1. delafossite PdCoO₂ in R-3m, rhombohedral: HSE E_form -1.08 eV per atom
2. ordered ZnSn₀.₅Ge₀.₅N₂ in Pc, monoclinic: WC (remark: doubtful: it includes the strain energy of another functional's geometry) E_form -0.16 eV per atom
3. NaTaO₃ in Cmmm, orthorhombic: LDA (remark: doubtful: it includes the strain energy of another functional's geometry) E_form -2.89 eV per atom; vs experiment: NaTaO3 (orthorhombic perovskite, Pnma): formation enthalpy = -1378 kJ/mol (powder, 298 K, oxide melt solution calorimetry with thermochemical cycle)
4. Nb3Co2In3 in P-62m: GGA-PBEsol E_form -0.06 eV per atom
5. ordered Mg₀.₅Zn₀.₅Pd in P4/mmm, tetragonal: r2SCAN+rVV10 (remark: doubtful: it includes the strain energy of another functional's geometry) E_form -0.65 eV per atom
6. CdZn₂SeTe₂ in P2, monoclinic: SCAN+rVV10 E_form -0.40 eV per atom
7. ordered Hf₀.₇₅Ti₀.₂₅N in Cmmm, orthorhombic: GGA-PBEsol E_form -1.87 eV per atom
8. TlGeSbI₆ in P312, trigonal: vdW-DF2 E_form -0.91 eV per atom
9. Li₄AgCl₅ in R3m, rhombohedral: PET-OMat-S (machine-learned potential) E_form -1.70 eV per atom
10. ordered K₁.₅Li₁.₅P in R-3m, rhombohedral: GGA-PBEsol E_form -0.43 eV per atom
11. Ag₂TlGaSSe₃ in P1, triclinic: LDA E_form -0.31 eV per atom
12. ordered Mg₀.₅Cd₀.₅Se in R3m, rhombohedral: vdW-DF2 E_form -1.02 eV per atom
13. ordered Zr₀.₂₅Ti₀.₇₅Au in P4mm, tetragonal: TM (remark: doubtful: it includes the strain energy of another functional's geometry) E_form -0.42 eV per atom
14. Ag₂BiGaTe₄ in I-4, tetragonal: HSE E_form -0.24 eV per atom
15. MoCu₂Au₂ in P-3m1, trigonal: GGA-PBEsol E_form 0.16 eV per atom
16. VAlC₂ in P3m1, trigonal: PET-OMat-S (machine-learned potential) E_form 0.05 eV per atom
17. TiNb₃C₂N₂ in P4/mmm, tetragonal: r2SCAN+SOC E_form -1.06 eV per atom
18. AgZn₂InO₄ in I-42m, tetragonal: GGA-PBEsol E_form -1.12 eV per atom
19. In₃VSe₄ in I-43m, cubic: HSE E_form -0.51 eV per atom
20. Sr₃Ca₃PbS₈ in R-3m, rhombohedral: r²SCAN E_form -2.00 eV per atom
21. BaRhAg2 in R-3m: r²SCAN E_form -0.05 eV per atom
22. CaSnN₂ in I-42d, tetragonal: r²SCAN E_form -0.56 eV per atom
23. Ti₄AlO₂S in P-6m2, hexagonal: LDA E_form -1.93 eV per atom
24. TiW₂C₂ in Immm, orthorhombic: RPA@r2SCAN E_form -0.32 eV per atom